CrFeP4 [P2/m, No. 10] was studied in DFT (r2SCAN), where its volume equals 13.7 Å³/atom. AgPbMgF7 [Pnma, No. 62] was studied in DFT (r2SCAN), where its magnetic moment equals 0.00 μB/atom. CaMgPt [I4/mmm] was studied in DFT-PBEsol, where its formation energy equals -0.70 eV/atom. Within DFT (r2SCAN), BiTiS2 [R-3m, No. 166] is found to have a density of 6.04 g/cm³, an energy above competing phases of 35 meV/atom and a states at Fermi level of 0.56 per eV per atom. Zn5SbTe3Br [P1] was studied in the Wannier-Mott model (on r2SCAN's masses and permittivity), where its radius of the exciton by the Wannier-Mott model equals 44.4 Å and its binding energy of the exciton by the Wannier-Mott model equals 0.021 eV. BaSi6 [Cmcm, No. 63] was studied in r2SCAN+rVV10, where its spin polarisation of the current, negative for the minority spin equals 0.0 %, its root-mean-square Fermi velocity equals 6.68 10⁵ m/s, its lowest plasma frequency of any direction equals 2.41 eV, its resistivity times mean free path equals 19.5 10⁻¹⁶ Ω m², its resistivity times mean free path, along the best axis equals 9.5 10⁻¹⁶ Ω m² and its resistivity times mean free path, along the worst axis equals 46.4 10⁻¹⁶ Ω m². Cs2CeF6 [Fm-3m, No. 225] was studied in DFT-PBEsol, where its density equals 4.18 g/cm³. Experimentally, Tl4SnS3 (P4/ncc) has a volume of 27.26 Å³/atom (diffraction). Within DFT (r2SCAN), Tl4SnS3 [I4cm] is found to have a volume of 28.2 Å³/atom. ScZrS2 [R-3m, No. 166] was studied in DFT (r2SCAN), where its density equals 4.69 g/cm³, its energy above competing phases equals 150 meV/atom and its states at Fermi level equals 0.54 per eV per atom. When Zr2Ni (I4/mcm) is measured, the volume is 18.32 Å³/atom (diffraction). Within DFT (r2SCAN), C16 Zr2Ni is found to have a volume of 18.3 Å³/atom. Within DFT (r2SCAN), ScBe2H [P-6m2] is found to have a resistivity at 300 K of 15.9 μΩ cm. tetragonal antiperovskite lithium hydroxide chloride was studied in vdW-DF-cx, where its magnetic moment equals 0.00 μB/atom.